| formula | symmetry | system | functional | remark | result | lab value |
|---|---|---|---|---|---|---|
| Be3Al2Si6O18 beryl | - | - | r²SCAN, with faces that a learned potential relaxed and DFT didn't | - | nanoparticle formation energy ΔE_f at a size of 5 nm, using slab models relaxed only with a machine-learned interatomic potential -2.894 eV/atom | - |
| NiB36N36 | C2/m | - | vdW-DF-cx | - | formation enthalpy -1.27 eV/atom | - |
| monoclinic Mg2CdBe2Te5 | No. 5 | - | r²SCAN+rVV10 | - | total magnetic moment per atom 0.00 μB/atom | - |
| monoclinic Ca2BeZn3P4 | No. 11 | - | r²SCAN | - | computed band-gap energy 1.05 eV | - |
| rhombohedral TiZnGa14As16 | No. 160 | - | r²SCAN | - | mass per unit volume 5.19 g/cm³; E_compound − E_competing phases 48 meV per atom; cohesive energy per atom 3.30 eV/atom | - |
| monoclinic Na4P2Se6 | No. 12 | - | r²SCAN+rVV10 | - | B_0 21 GPa | - |
| Sc17Co8Ga7 | Fm-3m | - | r²SCAN | - | shear modulus G 54 GPa; E-modulus 134 GPa | - |
| orthorhombic ordered MgSe0.5S0.5 | No. 59 | - | r²SCAN | - | total magnetic moment per atom 0.00 μB/atom | - |
| orthorhombic TeSeO4 | No. 29 | - | HSE06 | - | computed band-gap energy 3.58 eV | - |
| monoclinic RbHfAsS | No. 11 | - | HSE06 | - | computed smallest direct gap 0.80 eV; computed band gap with SOC 0.79 eV | - |
| H-phase Ti2AlC(10-10) surface | - | - | r²SCAN | - | E_surf 2.08 J/m2 | - |
| rhombohedral CdIn3Ge3SbO14 | No. 166 | - | HSEsol | - | formation enthalpy -1.67 eV/atom | - |
| tetragonal BaMg2Bi2 | No. 139 | - | r²SCAN+rVV10 | - | formation enthalpy -0.77 eV/atom | - |
| hexagonal Y3Sc2Pt3 | No. 193 | - | r²SCAN | - | B_0 89 GPa | - |
| rhombohedral MnSi15N32 | No. 148 | - | r²SCAN | the magnetic order is undecided | maximum local magnetic moment 2.59 μ_B; saturation magnetization 0.10 T; energy gain of the FM state over the most stable alternative spin configuration -0.4 meV per magnetic atom | - |
| β′-MoO3 | No. 14 | - | HSE06 | - | computed smallest direct gap 2.83 eV; computed band gap with SOC 2.82 eV | MoO3 (orthorhombic alpha-MoO3, Pnma): smallest direct gap 3.2 eV (nanostructure, diffuse reflectance spectroscopy); MoO3 (α): band gap 3.0 eV (approximate, reported values vary from 2.7 to 3.2 eV) |
| monoclinic Ca8As2S5 | No. 14 | - | r²SCAN | - | total magnetic moment per atom 0.00 μB/atom | - |
| trigonal Mg3In28CrN32 | No. 156 | - | r²SCANh | - | total magnetic moment per atom 0.00 μB/atom | - |
| rhombohedral Ba2CeN2 | No. 166 | - | r²SCAN+rVV10 | - | average surface energy γ_avg of the Wulff particle 0.48 J/m2; flatness of the minimum-surface-energy crystal shape 1.08; elongation of the equilibrium crystal shape 1; Wadell sphericity of the Wulff polyhedron 0.93; energy of formation for a particle 5 nanometres in size -0.948 eV/atom | - |
| tetragonal LiY4GaSi2 | No. 140 | - | r²SCAN | - | B_0 65 GPa | - |
| trigonal MgGa2N2 | No. 156 | - | r²SCAN | - | mass per unit volume 5.00 g/cm³; E_compound − E_competing phases 122 meV per atom; cohesive energy per atom 3.94 eV/atom | - |
| rhombohedral Cs2InGaF6(10-14) surface | No. 166 | - | r²SCAN+rVV10 | - | E_surf 0.24 J/m2 | - |
| Na9TlCl10 | Cmmm | - | r²SCAN+rVV10 | - | shear modulus G 15 GPa; E-modulus 38 GPa | - |
| hexagonal KZr2O2N(0001) surface | No. 186 | - | PBEsol | - | E_surf 0.43 J/m2 | - |
| Heusler Ru2TaGa | - | - | r²SCANh | - | computed band-gap energy 0.35 eV | - |
| orthorhombic ReAl2 | No. 71 | no spin | r²SCAN | - | B_0 191 GPa | - |
| Sr3SiO5 | P4/ncc | - | PBEsol | - | total magnetic moment per atom 0.00 μB/atom | - |
| cubic Sc2RuGa(311) surface | No. 225 | - | r²SCAN | - | E_vac − E_F 3.59 eV | - |
| monoclinic CuCr2O7(001) surface | No. 4 | - | r²SCAN+U+rVV10 | - | E_surf 0.24 J/m2 | - |
| Cu3Ga4Se8 | Pm | (100) surface | r²SCAN | on the CuSe2 side of (100), O next to Ga, H to Se | r2SCAN H2O(g) dissociative chemisorption barrier 1.14 eV; DFT-r2SCAN reaction barrier for H2O dissociation from the adsorbed molecular precursor 1.57 eV; transition-state (TS) energy for H2O splitting at the r2SCAN level 1.14 eV; E_FS(H2O dissociation, adjacent fragments, r²SCAN) 0.91 eV | - |
| tetragonal Ti5Si4(110) surface | No. 92 | - | r²SCAN | on (110), next to Si and Ti | E_FS(H2 dissociation, adjacent fragments, r²SCAN) -1.40 eV | - |
| monoclinic Pt4Br7F9 | No. 3 | - | rev-vdW-DF2 | - | V/N 19.6 Å³/atom | - |